Computed values

Calculations on ordered Hf₀.₂₅Zr₀.₅Ti₀.₂₅N (space group C2, no. 5) with r2SCAN yield a V/N of 11.4 Å3/atom. Calculations on 2H-WSe2 (space group P63/mmc) with GFN1-xTB (tight binding) yield a V/N of 18.9 Å3/atom. When it is measured, the volume is 20.15 Å³/atom (diffraction). Calculations on Hf₄ZnGaN₂ (space group P6̄m2, no. 187) with PET-OMAD-S (machine-learned potential) yield a V/N of 15.1 Å3/atom. With PET-MAD-S 1.6 (machine-learned potential), we obtain for RhPb2 (space group Fddd) a V/N of 22.5 Å3/atom. Experimentally, RhPb2 (I4/mcm) has a volume of 21.64 Å³/atom (diffraction).